First-principles data

PET-OMat-S (machine-learned potential) run on Ba2Pt3Ga in Pmm2, Si substituting for Ga, 1 in 4 finished: substitution energy = -0.18 eV
M06-SX run on magnesium zinc oxide (MgZn3O4) in No. 11, neutral oxygen monovacancy (next to 6 Zn), 32-atom cell finished: computed widest gap near the Fermi level = 2.388 eV, computed gap between filled and empty levels = 2.388 eV; vs expt.: Mg0.25Zn0.75O (alloy, wurtzite, P63mc): band gap 3.8 eV (film, 300 K, optical absorption)